formula; symmetry; functional; result; measured
rhombohedral Bi2Te3; R-3m; LDA; "longitudinal speed of sound 3.01 km/s; transverse speed of sound 1.74 km/s; Debye temperature 172 K"; longitudinal speed of sound 2.8 km/s (polycrystal, 300 K, resonant ultrasound), transverse speed of sound 1.55 km/s (polycrystal, 300 K, resonant ultrasound), Debye temperature 164 K (from elastic constants, continuous-wave resonance)
half-Heusler HfNiSn; F-43m; r2SCAN0; "isotropic shear modulus 94.4 GPa; isotropic Young's modulus 233 GPa; isotropic Poisson's ratio 0.235; elastic constant C11 283 GPa; elastic constant C12 78.2 GPa; elastic constant C13 78.2 GPa"; shear modulus 65.9 GPa (half-Heusler, isotropic polycrystal, printed as c44, RUS), Young's modulus 161.1 GPa (half-Heusler, polycrystal, hot-pressed, RUS), Poisson's ratio 0.223 (half-Heusler, polycrystal, RUS)
face-centered cubic Ir; -; revPBE; "isotropic shear modulus 215 GPa; isotropic Young's modulus 533 GPa; isotropic Poisson's ratio 0.237; elastic constant C11 568 GPa; elastic constant C12 223 GPa; elastic constant C13 223 GPa"; shear modulus 208.88 GPa (A1 (fcc)), Young's modulus 517 GPa (polycrystal, annealed), Poisson's ratio 0.26 (fcc, 298 K, annealed), C11 609 GPa, C12 242 GPa (single crystal, 300 K)
Nd2Ti2O7; P21, monoclinic; PBE; formation energy -3.27 eV per atom; -